{"formula": "ordered Mg₀.₈Zn₀.₂O", "sg": "Immm", "case": "(010) surface plane, 8.4 Å thin film", "xc": "LDA", "ionization potential [eV]": 5.1}
{"formula": "ordered Cd₀.₅Hg₀.₅Se", "sg": "P3m1", "case": "(112̄0) surface plane, 6.5 Å thin film", "xc": "PW91", "ionization potential [eV]": 5.6}
{"formula": "CuInSSe", "sg": "Cc", "case": "(010) surface plane, 12.2 Å thin film", "xc": "PBE", "ionization potential [eV]": 5.0}
{"formula": "BaNCSCl", "sg": "P2₁/m", "case": "(010) surface plane, 4.6 Å thin film", "xc": "PBEsol", "ionization potential [eV]": 6.5}
{"formula": "In₃AlGaN₂As₃", "sg": "Cm", "case": "(010) surface plane, 3.9 Å thin film", "xc": "HSE03", "ionization potential [eV]": 5.8}
{"formula": "GeSi₃H", "case": "two-dimensional crystal, outermost H replaced by F", "xc": "HSE06@PBE", "ionization potential [eV]": 7.2}
{"formula": "ordered CdS₀.₆Se₀.₂Te₀.₂", "sg": "R3m", "case": "(112̄0) surface plane, 4.2 Å thin film", "xc": "PBE", "ionization potential [eV]": 5.7}
{"formula": "Al2GaSe2S", "case": "sheet", "xc": "LDA", "ionization potential [eV]": 6.0}
{"formula": "CaHgF4", "sg": "Cmmm", "case": "(010) surface, 11.1 Å film", "xc": "PBEsol", "ionization potential [eV]": 7.1}
{"formula": "α-GeSe", "case": "two-dimensional crystal, 3-layer stack", "xc": "HSE06@PBE", "ionization potential [eV]": 4.8, "experiment": "GeSe (orthorhombic (GeS-type, Pnma)): ionisation energy 5.47 eV (photoemission)"}
{"formula": "ordered Ge₀.₂₅Si₀.₇₅O₂", "sg": "Immm", "case": "(001) surface plane, 9.1 Å thin film", "xc": "PBEsol", "ionization potential [eV]": 7.5}
{"formula": "In3GaSe3S", "case": "sheet", "xc": "r2SCAN", "remark": "doubtful", "ionization potential [eV]": 6.2}
{"formula": "Ga₃PAs₂", "sg": "P3m1", "case": "(112̄0) surface plane, 9.9 Å thin film", "xc": "PBE0@PBE", "ionization potential [eV]": 5.8}
{"formula": "BeSnP₂", "sg": "I4̄2d", "case": "(110) surface plane, 9.5 Å thin film", "xc": "r2SCAN+D3(BJ)", "ionization potential [eV]": 5.4}
{"formula": "CdI2-type HfS₂", "case": "two-dimensional crystal, 2-layer stack", "xc": "HSE06@PBE", "ionization potential [eV]": 6.9}
{"formula": "double perovskite Sr₂MgWO₆", "sg": "I4/m", "case": "(100) surface plane, 11.0 Å thin film", "xc": "PBEsol", "ionization potential [eV]": 5.4}
{"formula": "Al2PAs", "sg": "R3m", "case": "(11-20) surface, 17.7 Å film", "xc": "PW91", "ionization potential [eV]": 5.5}
{"formula": "ordered GaP₀.₂₅As₀.₇₅", "sg": "Cm", "case": "(010) surface plane, 8.0 Å thin film", "xc": "LDA", "ionization potential [eV]": 5.2}
{"formula": "InGaZnO₄", "sg": "R3m", "case": "(112̄0) surface plane, 8.3 Å thin film", "xc": "PBE+D3(BJ)", "ionization potential [eV]": 6.1}
{"formula": "ordered Sn₀.₅Ge₀.₅O₂", "sg": "Pmn2₁", "case": "(100) surface plane, 9.3 Å thin film", "xc": "PBEsol+D3(BJ)", "ionization potential [eV]": 6.5}
{"formula": "Cd₃S₂Se", "sg": "P3m1", "case": "(112̄0) surface plane, 4.3 Å thin film", "xc": "rev-vdW-DF2", "ionization potential [eV]": 6.1}
{"formula": "ScGaAlN3", "sg": "Imm2", "case": "(010) surface, 8.8 Å film", "xc": "r2SCAN", "ionization potential [eV]": 4.6}
{"formula": "Na2S", "case": "(111) film, about 11 Å thick", "xc": "MS2", "ionization potential [eV]": 4.2}
{"formula": "SnSi₂Ge₃", "sg": "Pmn2₁", "case": "(100) surface plane, H-capped slab of thickness 6.1 Å", "xc": "r2SCAN", "ionization potential [eV]": 4.8}